Simulation summary

At the DFT-PBEsol level, N-site Si (site 1 of 3) in Sc4YN5 in R-3m (sublattice concentration 1/15) shows a length of lattice vector a of 3.251 Å, a unit-cell parameter c of 40.17 Å, a ⟨d⟩ from the doped site to its 6 NNs of 2.546 Å and a lattice volume change on a per-atom basis of 4.030 %.

According to DFT-r2SCAN, TiW7 in Cmmm has a length of lattice vector a of 3.167 Å, a cell parameter along the b axis of 4.491 Å and a unit-cell parameter c of 17.91 Å.

According to DFT-r2SCAN, P substituting for S (site 1 of 2) in LiHS in Pmc21 (1 in 8) has a length of lattice vector a of 6.018 Å, a cell parameter along the b axis of 4.034 Å, a unit-cell parameter c of 7.834 Å, a mean dopant–nearest-neighbour distance of 1.416 Å and a lattice volume change on a per-atom basis of 1.759 %.

According to rev-vdW-DF2, ZrTi2S6 in P-3m1 has a length of lattice vector a of 3.489 Å and a unit-cell parameter c of 17.06 Å.

In experiments on NaBr (Fm-3m), a = 5.96 Å (cubic, single crystal) and the density is 3.205 g/cm³ (cubic, 290.65 K). At the DFT-PBE level, rock-salt NaBr in Fm-3m shows a length of lattice vector a of 6.022 Å, a mass per unit volume of 3.129 g/cm^3, an average nearest-neighbor distance of 3.011 Å and a shortest interatomic distance of 3.011 Å.

According to DFT-r2SCAN, Sn substituting for Sb in famatinite Cu3SbS4 in I-42m (1 in 4) has a length of lattice vector a of 5.363 Å, a unit-cell parameter c of 10.74 Å, a ⟨d⟩ from the doped site to its 4 NNs of 2.429 Å and a lattice volume change on a per-atom basis of -0.301 %.

According to rev-vdW-DF2, WMo3Se3Te5 in P3m1 has a length of lattice vector a of 3.443 Å and a unit-cell parameter c of 27.41 Å.

At the DFT-PBEsol level, In substituting for Al in AlGa3O6 in R3 (1 in 4) shows a length of lattice vector a of 4.998 Å, a unit-cell parameter c of 13.46 Å, a ⟨d⟩ from the doped site to its 6 NNs of 2.127 Å and a lattice volume change on a per-atom basis of 2.947 %.

According to PBE+D3(BJ), Sb4SSe3I4 in Pm has a length of lattice vector a of 8.587 Å, a cell parameter along the b axis of 4.095 Å and a unit-cell parameter c of 10.33 Å.

At the DFT-PBEsol level, MnS in R-3m shows a length of lattice vector a of 3.573 Å and a unit-cell parameter c of 8.653 Å.

According to DFT-PBE, Al2GaInP4 in Pm has a length of lattice vector a of 6.878 Å, a cell parameter along the b axis of 3.968 Å and a unit-cell parameter c of 6.889 Å.

At the DFT-PBEsol level, ZnO in P42/mnm (under +3% of biaxial strain in the (001) plane) shows a length of lattice vector a of 5.693 Å and a unit-cell parameter c of 3.136 Å.

According to DFT-PBEsol, Cd-site Zn in Al2CdSe4 in I4_1/amd (sublattice concentration 1/4) has a length of lattice vector a of 7.608 Å, a unit-cell parameter c of 10.75 Å, a ⟨d⟩ from the doped site to its 4 NNs of 2.473 Å and a lattice volume change on a per-atom basis of -1.779 %.

According to DFT-r2SCAN, Si-site Zn (site 3 of 4) in VTiSi4 in P2_1/m (doped with 6.25% zinc) has a length of lattice vector a of 6.785 Å, a cell parameter along the b axis of 3.568 Å, a unit-cell parameter c of 6.934 Å, a ⟨d⟩ from the doped site to its 12 NNs of 2.725 Å and a lattice volume change on a per-atom basis of 0.162 %.

At the rev-vdW-DF2 level, Mn-site Cd in MnPS3 in C2/m (sublattice concentration 1/6) shows a length of lattice vector a of 6.036 Å, a cell parameter along the b axis of 10.47 Å, a unit-cell parameter c of 6.736 Å, a ⟨d⟩ from the doped site to its 6 NNs of 2.708 Å and a lattice volume change on a per-atom basis of 1.958 %.

At the DFT-r2SCAN level, In5P3Sb2 in Cm shows a length of lattice vector a of 7.524 Å, a cell parameter along the b axis of 21.89 Å and a unit-cell parameter c of 4.348 Å.

According to DFT-PBEsol, Ti3Ta5C4 in P3m1 has a length of lattice vector a of 3.043 Å and a unit-cell parameter c of 19.59 Å.

At the DFT-PBEsol level, Al5P2As3 in I-4m2 shows a length of lattice vector a of 3.958 Å, a unit-cell parameter c of 27.96 Å, a mass per unit volume of 3.197 g/cm^3, an average nearest-neighbor distance of 2.412 Å and a shortest interatomic distance of 2.389 Å.

According to DFT (LDA), Mn-site Ti in GaPtMn in P6_3/mmc (doped with 8.33% titanium) has a length of lattice vector a of 4.270 Å, a unit-cell parameter c of 5.232 Å, a ⟨d⟩ from the doped site to its 14 NNs of 2.772 Å and a lattice volume change on a per-atom basis of 0.345 %.

At the DFT-PBE level, TiTaSi4 in F222 shows a length of lattice vector a of 4.819 Å, a cell parameter along the b axis of 8.340 Å and a unit-cell parameter c of 8.618 Å.

According to DFT-PBE, NbTaP2 in C2 has a length of lattice vector a of 4.726 Å, a cell parameter along the b axis of 11.41 Å, a unit-cell parameter c of 7.469 Å, a mass per unit volume of 8.753 g/cm^3, an average nearest-neighbor distance of 2.536 Å and a ∠(a, c) of the conventional cell of 108.4 °.

Experimentally, ZrBaO3 (Pm-3m) has a = 4.19 Å and a density of 6.26 g/cm³ (cubic, theoretical (X-ray) density). At the DFT-PBE level, cubic ZrBaO3 in Pm-3m shows a length of lattice vector a of 4.236 Å, a mass per unit volume of 6.042 g/cm^3, an average nearest-neighbor distance of 2.293 Å and an average distance d_avg from Zr to the 6 nearest atoms of 2.118 Å.

At the DFT-PBEsol level, Ti-site Pb in a sheet of TiBr3 (sublattice concentration 1/8) shows a length of lattice vector a of 6.459 Å, a thickness between the outermost atoms of 3.127 Å, a ⟨d⟩ from the doped site to its 6 NNs of 2.922 Å and a per-atom area change ΔA/A0 of 6.705 %.

At the DFT-PBEsol level, ZnMgNa2As2 in P-4m2 (-2% biaxial strain in the (001) plane) shows a length of lattice vector a of 4.138 Å and a unit-cell parameter c of 7.207 Å.

At the DFT-PBEsol level, In-site Hg (site 2 of 2) in Ga3In2P5 in R3m (doped with 25% mercury) (remark: doubtful: the k-mesh, or the interpolation on it, may be too coarse) shows a length of lattice vector a of 3.984 Å, a unit-cell parameter c of 48.54 Å, a ⟨d⟩ from the doped site to its 4 NNs of 2.524 Å and a lattice volume change on a per-atom basis of 0.255 %.

At the DFT-r2SCAN level, InGa3N4 in P63mc shows a length of lattice vector a of 6.547 Å and a unit-cell parameter c of 5.314 Å.

In experiments on SnZrTe (P4/nmm), a = 4.061, c = 8.705 Å (single crystal, 300 K, single-crystal X-ray diffraction). According to DFT-PBE, SnZrTe in P4/nmm has a length of lattice vector a of 4.106 Å and a unit-cell parameter c of 8.797 Å.

At the PBE+D3(BJ) level, S-site P (site 2 of 3) in MoWS3Te in P3m1 (+3% biaxial strain in the (0001) plane (indexed on the ordered cell), 1 in 12) shows a length of lattice vector a of 3.327 Å, a unit-cell parameter c of 12.24 Å, a ⟨d⟩ from the doped site to its 3 NNs of 2.457 Å and a lattice volume change on a per-atom basis of -1.261 %.

According to DFT-r2SCAN, Hf3CN2 in P-3m1 has a length of lattice vector a of 3.224 Å and a unit-cell parameter c of 7.880 Å.

At the r2SCAN+D3(BJ) level, Te-site As in InTe in P6_3/mmc (sublattice concentration 1/16) shows a length of lattice vector a of 4.317 Å, a unit-cell parameter c of 17.64 Å, a ⟨d⟩ from the doped site to its 3 NNs of 2.616 Å and a lattice volume change on a per-atom basis of -1.932 %.

According to DFT-PBEsol, Al-site In in AlRu in P4/mmm (doped at 1 in 16, biaxially strained by -2.4% in the (001) plane) has a length of lattice vector a of 2.905 Å, a unit-cell parameter c of 3.085 Å, a ⟨d⟩ from the doped site to its 8 NNs of 2.621 Å and a lattice volume change on a per-atom basis of 1.158 %.

According to rev-vdW-DF2, TiCrCl6 in C2 has a length of lattice vector a of 6.091 Å, a cell parameter along the b axis of 10.54 Å, a unit-cell parameter c of 6.097 Å, a mass per unit volume of 2.809 g/cm^3, an average nearest-neighbor distance of 2.369 Å and a ∠(a, c) of the conventional cell of 109.2 °.